We ran DFT-LDA on CsScCdBr6 in P312 and found that its V/N is 35.7 Å^3/atom. We ran r2SCAN meta-GGA on orthorhombic nickel monosilicide in No. 62 and found that its cell parameter a is 5.136 Å, its b is 3.323 Å, its length of lattice vector c is 5.579 Å, its density is 6.054 g/cm^3, its mean nearest-neighbour (NN) spacing is 2.264 Å and its minimum first-shell distance around Ni is 2.264 Å. Experimentally, it has a = 5.182, b = 3.334, c = 5.619 Å (powder X-ray diffraction, on the paper's own axes) and a density of 5.92 g/cm³. When Rb2Sn2PSb in No. 156 is calculated with GGA-PBEsol, the enthalpy of formation is -0.32 eV atom⁻¹. We ran r2SCAN meta-GGA on Zn3In2O6 in No. 160 (-1.5% (0001) biaxial strain) and found that its lowest optical phonon frequency at Γ (imaginary shown as negative) is 52.34 cm⁻¹. We ran MACE-MPA-0+D3(BJ) (machine-learned potential) on Ba3Mg2CdO6 in C2 and found that its enthalpy of formation is -2.49 eV atom⁻¹. We ran DFT-LDA on Ba2CuPtGe6 in No. 38 and found that its DOS within ~0.2 eV of EF is 0.312 states/eV per atom. We ran r²SCAN+D3(BJ)-ATM on ScSeO in No. 64 and found that its enthalpy of formation is -2.57 eV atom⁻¹. We ran r2SCAN meta-GGA on scandium(III) telluride in No. 11 and found that its cell parameter a is 7.264 Å, its b is 4.142 Å, its length of lattice vector c is 10.46 Å, its density is 5.119 g/cm^3, its mean nearest-neighbour (NN) spacing is 2.882 Å and its β (conventional cell) is 103.0 degrees. When Sc2Te3 (hexagonal) is measured, the density is 5.29 g/cm³ (298 K). We ran r2SCAN meta-GGA on Cu2GaZn3 in No. 115 (using the Cu2GaAl3 cell parameters) and found that its c-axis resistivity scaling figure of merit (ρ0λ) is 7.871 10⁻¹⁶ Ω m². We ran revTPSS on CuAu-ordered CuInS2 in P-4m2 (+1.5% biaxial strain in the (110) plane) and found that its V/N is 21.6 Å^3/atom. In the lab, unstrained CuInS2 (I-42d) shows a volume of 21.20 Å³/atom (diffraction). When LaLuNb2O8 in No. 82 is calculated with SevenNet-0+D3(BJ) (machine-learned potential), the V/N is 13.0 Å^3/atom. We ran r2SCAN meta-GGA on BaPdZn2 in No. 166 (+1.2% (0001) biaxial strain) and found that its relative change in the (0001) interplanar spacing is -0.691 %. We ran r2SCAN meta-GGA on SrPb4Se5 in No. 71 (remark: doubtful) and found that its conduction-band effective mass is 0.35 m_0. We ran PET-MAD-S 1.6 (machine-learned potential) on BaZnSnSi2 in No. 119 and found that its enthalpy of formation is -0.18 eV atom⁻¹. We ran HSE06 hybrid DFT on ZrMgSi in P-6m2 and found that its bulk elastic modulus is 99 GPa. We ran HSE06 hybrid DFT on W3Ti in No. 225 and found that its mean magnitude of the group velocity on the Fermi surface is 6.736 10⁵ m/s.